First-principles data

Q: What does r2SCAN meta-GGA give for Ba2IrO3N in #71?
A: The ΔEf is -1.7 eV/atom.

Task: estimate the r2SCAN+rVV10 result for C3Sb5As in #2.
Answer: ΔEf 0.0 eV/atom

Task: estimate the r2SCAN+rVV10 result for Na4CdO3 in #9.
Answer: ΔEf -1.3 eV/atom

Task: estimate the r2SCAN+rVV10 result for GaTiSbO6 in P21/c.
Answer: ΔEf -2.4 eV/atom

Task: estimate the r2SCAN meta-GGA result for SrErAgSi3 in #69.
Answer: ΔEf -0.5 eV/atom

As measured, LaCoO3 (R-3c) has a formation enthalpy of -1232 kJ/mol (powder, 298.15 K, acid solution calorimetry).
Task: estimate the r2SCAN+U result for LaCoO3 in #15.
Answer: ΔEf -2.5 eV/atom

Q: What does r2SCAN+rVV10 give for V2MoSe6 in #63?
A: The ΔEf is -0.8 eV/atom.

Q: What does r2SCAN meta-GGA give for 2H-CrS2?
A: The ΔEf is -0.7 eV/atom.

When NiS (millerite, R3m) is measured, the formation enthalpy is -82 kJ/mol (298.15 K).
Task: estimate the r2SCAN+rVV10 result for NiS in #51.
Answer: ΔEf -0.3 eV/atom

Q: What does r2SCAN+rVV10 give for Sn(OH)Br in #137?
A: The ΔEf is -1.1 eV/atom.

Q: What does r2SCAN meta-GGA give for Zn3PtO5 in Pmn21 (no spin)?
A: The ΔEf is -1.3 eV/atom.

Q: What does r2SCAN+rVV10 give for MgHfO2(OH)2 in P21/c?
A: The ΔEf is -2.6 eV/atom.

Q: What does r2SCAN+rVV10 give for BiGa2O5 in P-1?
A: The ΔEf is -1.7 eV/atom.

Q: What does r2SCAN meta-GGA give for YInW2N6 in #14 (no spin)?
A: The ΔEf is -0.7 eV/atom.

Q: What does r2SCAN meta-GGA give for Ga4Ge3 in #12?
A: The ΔEf is 0.0 eV/atom.

Q: What does r2SCAN+rVV10 give for CuSc2O3(TeO3) in #61?
A: The ΔEf is -2.4 eV/atom.

Task: estimate the r2SCAN+rVV10 result for CuPtMo2S6 in #156.
Answer: ΔEf -0.7 eV/atom

Task: estimate the r2SCAN meta-GGA result for LiSrCuO2 in #91.
Answer: ΔEf -1.9 eV/atom

Task: estimate the HSE06 hybrid DFT result for NaMn6O8(PO4) in #142.
Answer: ΔEf -2.0 eV/atom

Q: What does r2SCAN+U give for NiV2O4 in Imma?
A: The ΔEf is -2.1 eV/atom.

Task: estimate the r2SCAN+D4 result for Sc2Br3 in #12 (no spin).
Answer: ΔEf -1.6 eV/atom

Q: What does r2SCAN+rVV10 give for GeSi2Se6 in #122?
A: The ΔEf is -0.4 eV/atom.

Q: What does r2SCAN+rVV10 give for YB3O6 in #5?
A: The ΔEf is -3.0 eV/atom.

Task: estimate the r2SCAN+rVV10 result for SbBSeS3 in P-1.
Answer: ΔEf -0.3 eV/atom